rVV10 run on monoclinic Pb4H8N2S2 [C2/c] finished: calculated smallest direct gap = 1.875 eV
M11 run on tetragonal ZnB2GeN4 [I-42m] finished: calculated smallest direct gap = 10.14 eV
DFT (LDA) run on BaZrO3 [R-3] finished: calculated smallest direct gap = 4.316 eV; vs experiment: BaZrO3 (cubic perovskite, Pm-3m): smallest direct gap 4.89 eV (UV-visible transmittance)
DFT (PBEsol) run on ferroelectric perovskite CdTiO3 [Pna21] finished: calculated smallest direct gap = 2.384 eV; vs experiment: CdTiO3 (Pnma): band gap 2.8 eV (powder, diffuse reflectance)
PBE0 run on rhombohedral ordered Hg0.2Zn0.8S0.4Te0.6 [R3m] finished: calculated smallest direct gap = 0.932 eV
DFT (LDA) run on Ge2SnS2Te [P3m1] finished: calculated smallest direct gap = 0.488 eV
HSE06+D3 run on trigonal ordered Ga0.5Al0.5Se0.875S0.125 [P3m1], +3% biaxial strain in the (0001) plane finished: calculated smallest direct gap = 1.314 eV, energy relative to the unstrained cell = 15.73 meV/atom, mean in-plane stress, positive in tension = 3.203 GPa
r2SCANh run on C3Si [Pmma], +4.5% biaxial strain in the (001) plane finished: calculated smallest direct gap = 1.572 eV, energy relative to the unstrained cell = 59.54 meV/atom, mean in-plane stress, positive in tension = 24.90 GPa